First-principles data

| formula | symmetry | system | functional | remark | result | experiment |
|---|---|---|---|---|---|---|
| BeMgSe2 | I-42d | - | PBEsol | - | E_f -1.0 eV atom⁻¹ | - |
| Hf4STe | Amm2 | - | SG4 | - | volume 21 A^3/atom | - |
| GaPdV2 | P4/mmm | - | WC | doubtful: it includes the strain energy of another functional's geometry | E_f -0.3 eV atom⁻¹ | - |
| Cu3Nb | I4/mmm | in the unit cell of NbAl3 | r2SCAN | - | density of states within about 0.2 eV of the Fermi energy 0.986 states/eV per atom; avg. Fermi velocity v_F 2.767 10⁵ m/s | - |
| TaVGa | Imma | -1% biaxial strain in the (100) plane | MACE-MPA-0 (machine-learned potential) | - | frequency of the lowest Γ-point optical mode (negative values denote imaginary frequencies) 96.18 cm-1 | - |
| Al2As3Ga2Sb | Pmm2 | biaxially strained by +1.5% in the (001) plane | DD-RSH-CAM | - | calculated E_g^dir 1.355 eV | - |
| Bi2CdSr2 | Cmc21 | in the unit cell of Sr2CdSb2 | PET-MAD-S 1.6 (machine-learned potential) | - | frequency of the lowest Γ-point optical mode (negative values denote imaginary frequencies) 41.35 cm-1 | - |
| ZB indium phosphide | - | biaxially strained by -2.25% in the (110) plane, cell otherwise fixed | Vashishta (force field) | - | strain energy 14.15 meV/atom; average in-plane stress (tensile positive) -4.215 GPa | - |
| HgS6Te2Zn7 | P3m1 | biaxially strained by +1% in the (0001) plane | r2SCAN | - | frequency of the lowest Γ-point optical mode (negative values denote imaginary frequencies) 21.53 cm-1; directionally averaged lattice thermal conductivity κ_L at room temperature 3.246 W/m·K; lattice thermal conductivity perpendicular to the c axis at room temperature 4.036 W/m·K; average lattice thermal conductivity of the isotopically pure crystal at room temperature 3.332 W/m·K | - |
| CdZn3Se3Te | R3m | - | PET-MAD-S 1.6 (machine-learned potential) | - | elastic stiffness constant C44 20.79 GPa; VRH Poisson's ratio 0.303; polycrystalline longitudinal sound velocity 3.947 km s⁻¹; transverse elastic wave velocity in the polycrystal 2.097 km s⁻¹; elastic Debye temperature θ_D 236.7 K | - |
| BrCd3I2P | Pm | under uniaxial strain of +1.5% in the [010] direction | r2SCAN | - | volume 36 A^3/atom | - |
| chalcopyrite AgAlSe2 | I-42d | - | B1WC | - | calculated E_g^dir 2.220 eV | band gap = 2.55 eV |
| CrO2Sn | P63/mmc | biaxially strained by -0.75% in the (11-20) plane | LDA | - | maximum local spin moment 3.041 μB | - |
| CuPt-type As2GaIn | - | - | r2SCAN | without LO-TO splitting | top zone-centre optical mode 248 cm-1 | - |
| GeNaP | R3m | - | PBEsol | - | calculated E_g^dir 1.531 eV | - |
| GaGeMn2 | Fm-3m | - | PBEsol+SOC | - | density of states within about 0.2 eV of the Fermi energy 1.092 states/eV per atom; maximum local spin moment 2.913 μB; maximum absolute site-resolved orbital moment m_orb 0.044 μB | - |
| Ag2Ga3LiO6 | C2/m | - | r2SCAN | - | E_f -1.6 eV atom⁻¹ | - |
| TlScTe2 | R3m | - | PBEsol | - | compression modulus 38 GPa | - |
| Ag2BaF8Ti | P2/m | biaxially strained by -1.5% in the (100) plane | r²SCAN+rVV10 | - | strain energy 2.205 meV/atom; average in-plane stress (tensile positive) -1.573 GPa | - |
| CaBi2S3O | Cm | - | HSE06 | - | calculated energy gap 1.7 eV | - |
| TaRuRhGa | F-43m | - | LDA | - | E_f -0.5 eV atom⁻¹ | - |
| NiPt2Zn | P4/mmm | in the unit cell of NiCu2Zn | LDA | - | magnetic moment 0.0 μB per atom | - |
| lithium peroxide (LiO) | P-6m2 | - | r2SCAN | - | volume 8 A^3/atom | LiO (P63/mmc): volume = 8.37 Å³/atom (diffraction) |
| Cs2TeBr6 | I4/mmm | - | B3PW91 | - | calculated energy gap 3.2 eV | Cs2TeBr6 (Fm-3m): optical gap = 1.9 eV (powder, absorption edge) |
| Al2CuPt2Ru | P-4m2 | - | r²SCAN+SOC | - | volume 17 A^3/atom | - |
| B2NP | P-4m2 | 8 GPa | GFN1-xTB (tight binding) | - | frequency of the lowest Γ-point optical mode (negative values denote imaginary frequencies) 387.0 cm-1 | - |
| Al3FeTi2 | R-3m | - | r2SCAN | - | volume 15 A^3/atom | - |
| zincblende gallium antimonide | - | 3 GPa | LDA | - | volume 26 A^3/atom | - |
| Zr2Nb5 | R-3m | - | r²SCAN+rVV10 | - | volume 19 A^3/atom | - |
| AlCa2Zn2 | Immm | - | HSE06 | - | elastic Debye temperature θ_D 359.9 K | - |
| CdTe2Zn | I-42d | - | PET-MAD-S 1.6 (machine-learned potential) | - | E_f -0.6 eV atom⁻¹ | - |
| zinc sulfide (ZnS) | P3m1 | biaxially strained by +0.8% in the (0001) plane | HISS | - | calculated E_g^dir 3.900 eV | unstrained ZnS (sphalerite, F-43m): band gap = 3.54 eV (298 K) |